Simulation summary

Q: What does r²SCAN+rVV10 give for monoclinic Ag2TaSbO6 in P21/c?
A: The energy of formation is -1.71 eV/atom.

Task: estimate the r2SCAN meta-GGA result for orthorhombic LaInGa2O6 in P212121.
Answer: density 6.75 g/cm³ and cohesive energy 5.29 eV/atom

Task: estimate the r2SCAN meta-GGA result for Ta5WAs3 in Pnnm.
Answer: computed band gap 0.00 eV

Task: estimate the r²SCAN+U+rVV10 result for monoclinic V2WO7 in P21/c.
Answer: energy of formation -2.32 eV/atom

Q: What does r2SCAN meta-GGA give for triclinic SrCuF6 in P-1?
A: The volume is 12.1 Å³/atom.

Q: What does r²SCAN+U give for monoclinic lanthanum cobalt oxide in P21/m?
A: The energy of formation is -2.55 eV/atom.
In the lab, LaCoO3 (R-3c) shows a formation enthalpy of -1232 kJ/mol (powder, 298.15 K, acid solution calorimetry).

Q: What does r²SCAN+U give for tetragonal Al2RuO6 in P42/mnm?
A: The computed band gap is 0.00 eV.

Q: What does r2SCAN meta-GGA give for cubic ReMn3C in Pm-3m?
A: The largest atomic moment is 2.66 μB, the magnetisation is 0.00 T and the size of the spin polarisation at Fermi level is 0.00 %.

Q: What does r²SCAN+U give for orthorhombic Ni2MoO6 in Pbcn?
A: The largest atomic moment is 1.66 μB, the magnetisation is 0.00 T and the lead of parallel spins over the best other order is -1 meV per magnetic atom.

Task: estimate the r2SCAN meta-GGA result for hexagonal Zr2InB2 in P-6m2 (plane: (0 0 1), along: 1 0 0).
Answer: ideal shear strength of the (001) planes along a 5.9 GPa and shear strain at the peak stress 10 %

Task: estimate the G0W0@r²SCAN, before the exciton result for palmierite-type strontium orthovanadate.
Answer: computed band gap by G0W0, before the exciton 6.15 eV

Q: What does r2SCAN meta-GGA give for orthorhombic NbSnSb in Fmmm?
A: The bulk modulus is 113 GPa.

Task: estimate the r2SCAN meta-GGA result for triclinic Li5Nb2O8 in P1.
Answer: shear modulus 36 GPa and Young's modulus 92 GPa

Task: estimate the r²SCAN+rVV10 result for the (210) surface of orthorhombic BaWSe4 in Pnma (remark: perhaps lowered by a distortion).
Answer: surface energy 0.25 J/m2

Q: What does r²SCAN+U give for beta-NaFeO2-type lithium iron(III) oxide?
A: The net moment is 0.00 μB/atom.

Q: What does r²SCAN+rVV10 give for triclinic BiCrBPTe6 in P-1?
A: The energy of formation is -0.18 eV/atom.